{"formula": "Pb2Si3", "sg": "C2/m", "xc": "r²SCAN", "mean distance between the lead site and the 4 closest atoms [Å]": 2.765}
{"formula": "ordered Cd₀.₂Mg₀.₈O", "sg": "No. 119", "case": "biaxial ε∥ = +1.6%, (001) plane", "xc": "r²SCAN", "strain energy per atom [meV/atom]": 1.688, "mean biaxial stress (tension positive) [GPa]": 1.212}
{"formula": "TaLaSr₂As₄", "sg": "No. 12", "case": "-0.5% axial strain in the [010] direction", "xc": "PET-MAD-S 1.6 (machine-learned potential)", "volume [Å³ per atom]": 26}
{"formula": "Be₂KBO₃F₂", "sg": "No. 155", "case": "-0.8% axial strain in the [112̄0] direction", "measured": "unstrained Be2KBO3F2 (R32): volume = 11.78 Å³/atom (diffraction)", "xc": "PET-OMat-S (machine-learned potential)", "volume [Å³ per atom]": 12}
{"formula": "alpha-gallia", "case": "at 15 GPa", "measured": "Ga2O3 (alpha, R-3c) at ambient pressure: density = 6.44 g/cm³; Ga2O3 (α (corundum type), R-3c) at ambient pressure: a = 4.979, c = 13.429 Å (297 K, X-ray diffraction)", "xc": "GGA-PBEsol", "length of lattice vector a [Å]": 4.919, "c-axis lattice parameter [Å]": 13.12, "mass per unit volume [g/cc]": 6.792, "⟨dNN⟩ [Å]": 1.893, "mean distance between the gallium site and the 6 closest atoms [Å]": 1.967}
{"formula": "AsGaAlP₃", "sg": "No. 156", "xc": "GGA-PBE", "electronic density of states near the Fermi level (within about 0.2 eV) [states/eV per atom]": 0.146}
{"formula": "SnRu₂Sr₃O₉", "sg": "No. 123", "case": "biaxial ε∥ = -1%, (110) plane", "xc": "MACE-MPA-0 (machine-learned potential)", "strain energy per atom [meV/atom]": 2.154, "mean biaxial stress (tension positive) [GPa]": -2.665}
{"formula": "ordered Sn₀.₅Ge₀.₅O₂", "sg": "No. 109", "case": "biaxial ε∥ = +3%, (001) plane", "xc": "rigid-ion Morse (force field)", "volume [Å³ per atom]": 11}